r2SCAN predicts that HfTiSi4 (F222) has an atomic volume of 15.0 Å³/atom.
Stillinger-Weber (force field) predicts that ZnTe (F-43m) has an atomic volume of 28.4 Å³/atom. As measured, it has a volume of 28.08 Å³/atom (diffraction).
PBE gives AlB2-type HfB2 (P6/mmm) (uniaxially strained by -1.6% along [0001]) an atomic volume of 9.9 Å³/atom. Measurements on unstrained HfB2 (P6/mmm) find a volume of 9.90 Å³/atom (diffraction).
PET-OMat-S (machine-learned potential) gives wurtzite ZnS (uniaxially strained by -0.5% along [0001]) an atomic volume of 20.2 Å³/atom. Experiment gives unstrained ZnS (P63mc) a volume of 19.81 Å³/atom (diffraction).
MACE-MPA-0 (machine-learned potential) predicts that Pd3Cu3Sn2 (P-6m2) has an atomic volume of 15.6 Å³/atom.
MACE-MPA-0 (machine-learned potential) gives Sr2InTaO6 (I4/m) an atomic volume of 13.9 Å³/atom. When it is measured, the volume is 13.68 Å³/atom (diffraction).
r²SCAN+rVV10 gives CaAl2Si2-type BaMg2As2 (P-3m1) an atomic volume of 26.7 Å³/atom.
PBE gives TiInN2 (P4/mmm) ((1+1) SL) an atomic volume of 11.6 Å³/atom.
PET-OMat-S (machine-learned potential) gives ZrTiC2 (P4/mmm) ((1+1) SL) an atomic volume of 11.7 Å³/atom.
PBE predicts that CuBr (P6_3mc) has an atomic volume of 23.7 Å³/atom. Experiment gives it a volume of 23.77 Å³/atom (diffraction).
PET-OMAD-S (machine-learned potential) gives MgSr (Pm-3m) an atomic volume of 35.1 Å³/atom.
GFN1-xTB (tight binding) gives cubic BAs (F-43m) an atomic volume of 13.1 Å³/atom. Experimentally, it has a volume of 13.63 Å³/atom (diffraction).